TaNbN2 in Imm2 by WC => N(E) within ~0.2 eV of E_F 0.072 states/eV per atom
RuNiCu(110) slab in I4mm, 7.3 Å thin film by DFT (PBE) => ⟨d_NN⟩ 2.478 Å, slab thickness d between the centres of the outermost atoms 5.419 Å, shortest interatomic distance d_min 2.431 Å
HInO2 in Pmn21, (100) surface, 10.0 Å film by MACE-MPA-0 (machine-learned potential) => surface formation energy 1.1 J m⁻²
CdZnSSe in Pmc2_1 by PBEsol+D3(BJ) => theoretical band gap 0.9 eV [experiment: Cd0.5Zn0.5S0.5Se0.5 (wurtzite, P63mc): band gap 2.45 eV (film, 300 K, optical transmission)]
rock-salt HfC(110) slab in Fm-3m, 11.3 Å thin film by DFT-LDA => surface formation energy 4.1 J m⁻² [experiment: HfC (phase not stated): mean surface energy 2.13 J/m² (1723 K, multiphase equilibrium)]
alpha-HfNBr, two-dimensional structure, 1 ML by optB88-vdW => E_vac − E_CBM 4.1 eV
CoFe in Pm-3m, (110) surface, 7.8 Å film by DFT-LDA => net spin moment 2.1 Bohr magnetons per atom
Li8Se3S in Pm-3m by DFT (PBEsol) => average electronic part of the relative permittivity 4.317, zero-frequency electronic refractive index (directional average) 2.078, Δn (n_e − n_o) 0.000
CdCl2 in R-3m, two-dimensional structure, 1 ML by PBE0@PBE => valence band maximum below the vacuum level 9.3 eV
Cu2InGaO4 in P-3m1 by HSE06 hybrid DFT => theoretical largest spacing between adjacent energy levels near the Fermi level 1.986 eV, theoretical energy gap between occupied and unoccupied states 1.986 eV
FePSe3 in R-3, sheet, 1 layer by PBE+D3(BJ) (remark: doubtful) => cleaving energy 0.5 J m⁻²
RuNiGe2 in Pmn21, (010) surface, 17.0 Å film by DFT (PBEsol) (remark: doubtful: it includes the strain energy of another functional's geometry) => surface formation energy 2.6 J m⁻²
epsilon-InSe, two-dimensional structure, 1 ML by DFT-LDA => theoretical E_g (direct) 1.534 eV [experiment: InSe (P-6m2): optical gap 1.9 eV (film, 2 layers, 300 K, photoluminescence)]
IrNi2Cu(110) slab in Pmmm, 6.3 Å thin film by DFT (PBEsol) => surface formation energy 2.2 J m⁻²
Al5GaN6 in P31m, Zn-for-Al substitution (site 2 of 2), 6.67% Zn substitution by DFT-LDA => cell spin magnetic moment 0.924 μ_B, maximum site-projected spin moment 0.121 μ_B
IrCuAl4(100) slab in I422, 6.0 Å thin film by DFT (PBEsol) (remark: doubtful) => N(E) within ~0.2 eV of E_F 0.354 states/eV per atom